DFT results

In2SeS (space group P-6m2) by PET-OMAD-S+D3(BJ) (machine-learned potential) -> V/N 26.1 A^3/atom
orthorhombic tridymite (silicon dioxide) (space group C222₁, No. 20) by PBEsol -> V/N 15.4 A^3/atom; vs experiment: volume = 15.08 Å³/atom (diffraction)